- HO–Si–Si–Cl dimer under +1% strain: GGA-PBE strain and crowding energy 0.05 eV per dimer, ionisation energy 4.96 eV
- Th2PtGe2As [Imm2]: r²SCAN+rVV10 density 11.04 g/cm³, cohesive energy 5.95 eV/atom, states at Fermi level 0.50 per eV per atom
- hexagonal ZrNiGa [P-62m]: r2SCAN meta-GGA theoretical band gap 0.00 eV
- trigonal Nd2TeS2 [P-3m1]: HSE06 hybrid DFT (remark: 4f levels left out) theoretical least direct gap 2.76 eV
- GaAs, doped with 10^19.3 cm⁻³ Cd, grown at 720 °C with anion share 0 and 10^−1 bar of hydrogen, annealed at 550 °C: VASP (PBEsol) log10 of the holes per cm³ 19.30, log10 of the compensating charge per cm³ 12.73, supersaturation 0.239 eV
- monoclinic Al3AsSe3 [Cm]: HSE06+D3, of the electrons alone, at long wavelengths refractive index 2.473, birefringence 0.016
- monoclinic CdSb2O4 [C2/m]: r²SCAN+D4 formation energy -1.41 eV per atom
- hexagonal Y2ThTe3 [P-6m2]: r²SCAN+rVV10 density 7.32 g/cm³, energy above competing phases 33 meV/atom, cohesive energy 5.22 eV/atom, states at Fermi level 0.82 per eV per atom
- Pd grown on Rh(100) at 440 K with a deposition rate of 0.1 ML/s: VASP (PBE) terrace barrier 0.694 eV, log10 of the islands per cm² 12.28, seed left bare at 1 ML 10.7 %, atoms swapped into the seed 0.0 %
- schafarzikite-type MgSb2O4: r²SCAN (on a learned potential's structures, which DFT didn't relax again where its forces were small, with any size correction from that potential's own relaxations) migration barrier for interstitial Cu 0.27 eV
- Mg-doped GaP (2×10¹⁶ cm⁻³) under +0.6% strain: VASP (PBEsol) (remark: the next with an even envelope) splitting to the next level 31.2 meV
- RbYO2 [R-3m]: r²SCAN+rVV10 volume 16.9 Å³ per atom
- Ca3PdSi [C2/m]: r2SCAN meta-GGA density 3.12 g/cm³, energy above competing phases 90 meV/atom, cohesive energy 3.53 eV/atom, states at Fermi level 0.51 per eV per atom
- B2 YRh [Pm-3m], (111) facet: r²SCAN+rVV10 work function 3.37 eV
- W3ReSiAs5 [Cm]: r2SCAN meta-GGA volume 16.9 Å³ per atom
- Si: silicon with 1 As added and 3 Si removed, in charge state −2, structure 36f8e9: our DFT code (PBEsol) energy from the start 0.00 eV
- wurtzite ZnO [P63mc]: PBE0 net magnetic moment 0.00 μB per atom [experiment: ZnO (P63mc): saturation moment per atom = 0.0045 μB (298 K, defect-induced, 480 nm sputtered oxygen-tuned film; thicker films diamagnetic, SQUID magnetometry)]
- triclinic Ac4(AsO3)3(AsO4) [P1]: r2SCAN meta-GGA formation energy -2.66 eV per atom
- 40 nm Si with [P] = 4.6×10²⁰ cm⁻³ on a background of [In] = 1×10¹⁸ cm⁻³ (anneal: 1125 °C, 0.0011 s): VASP (r²SCAN) with the Fermi model sheet resistance 147 Ω/sq, active dopant at the surface 23.0 10¹⁹ cm⁻³
- orthorhombic Si7P6S2 [Immm]: r2SCAN meta-GGA net magnetic moment 0.00 μB per atom
- orthorhombic Cu2CdI4 [I222], (114) facet: optB86b-vdW (remark: may be polar) surface energy 0.23 J/m²
- H|Si1Ge1|CH3 at +0.5% strain with 5×10¹² holes per cm²: VASP (PBE, rigid bands) Stark shift of the gap -45 meV, capacitance-equivalent thickness 1.80 nm
- delafossite AgAlO2 [R-3m]: r2SCAN meta-GGA volume 11.0 Å³ per atom [experiment: AgAlO2 (P63/mmc): volume = 11.09 Å³/atom (diffraction)]
- GaSb containing 10^18.5 Zn atoms/cm³, grown at 400 °C and anion richness 0.67 (0 = anion-poor, 1 = anion-rich): VASP (PBEsol with hybrid band edges) log10 of the holes per cm³ 18.50, acceptor level 0.0107 eV, log10 of the compensating charge per cm³ 12.78, supersaturation -0.499 eV
- orthorhombic La2O2(CN2) [Fmmm]: r2SCAN meta-GGA density 5.18 g/cm³, energy above competing phases 74 meV/atom, cohesive energy 6.64 eV/atom
- GdN [Fm-3m]: r2SCAN meta-GGA density 9.24 g/cm³, energy above competing phases -497 meV/atom, cohesive energy 6.18 eV/atom, states at Fermi level 0.03 per eV per atom [experiment: density = 9.1 g/cm³ (cubic, 298 K)]
- NpIrP [I41md]: r2SCAN meta-GGA theoretical band gap 0.00 eV
- PbCuI3 [R3m]: HSE06 hybrid DFT theoretical band gap 2.10 eV
- CsCl-type OsSi, (211) facet: GGA-PBE work function 4.74 eV
- KBi2CuS4 [Cmc21]: r2SCAN meta-GGA volume 24.9 Å³ per atom [experiment: volume = 24.71 Å³/atom (diffraction)]
- HF/TFA (120 °C, 3000 Pa): B3LYP-D3(BJ) saddle energies with OrbMol vibrations in Eyring rates (remark: the pressure is the additive's, beside 1,000 Pa of HF) helper's share of the nitride's rate 1, log10 of the selectivity for nitride 8.54
- tetragonal In(HCO2)2(OH) [I-42d]: r2SCAN meta-GGA net magnetic moment 0.00 μB per atom